DFT (PBEsol) run on In2GaP2Bi [P3m1], ε_biax = -1% in the (0001) plane finished: volume = 26.9 Å³/atom
DFT (LDA) run on Mo2S3Se [P2/m] (remark: doubtful: it includes the strain energy of another functional's geometry) finished: energy of formation = -1.00 eV/atom
PET-MAD-S 1.6 (machine-learned potential) run on CrSi2 [P6422] (remark: without LO-TO splitting) finished: top optical phonon = 471 cm-1; vs observed: highest zone-centre phonon 456 cm⁻¹ (the highest Raman-active mode, at 295 K, by Raman spectroscopy, on a single crystal)
PET-OMat-S+D3(BJ) (machine-learned potential) run on chalcopyrite ZnSiAs2 [I-42d] finished: volume = 21.4 Å³/atom
DFT (PBE) run on CdHgSSe [P3m1] finished: volume = 28.4 Å³/atom
DFT (LDA) run on ReVS2Se2 [P3m1] finished: density of states within about 0.2 eV of the Fermi level = 0.810 states/eV per atom
DFT (LDA) run on Pb2ZrSnO6 [P4/mmm] finished: mean electron mass = 0.27 m_e
DFT (PBE) run on NaBiS2 [R-3m], -0.5% biaxial strain in the (0001) plane finished: strain normal to the (0001) plane = 0.403 %
DFT (LDA) run on InScMn2O6 [P-3m1], FM ordering finished: net moment = 0.73 μB/atom
MACE-MPA-0+D3(BJ) (machine-learned potential) run on cubic Ag2O [Pn-3m] finished: lowest optical phonon at the zone centre (negative if imaginary) = 27.16 cm⁻¹
PET-OMAD-S (machine-learned potential) run on Ta2NbTiSi4 [Pmm2] finished: energy of formation = -0.44 eV/atom
DFT (PBEsol) run on Ni2PAs [C2/m], ε_biax = +2.4% in the (100) plane finished: density of states within about 0.2 eV of the Fermi level = 0.493 states/eV per atom, energy relative to the unstrained cell = 12.33 meV/atom, mean in-plane stress, positive in tension = 6.064 GPa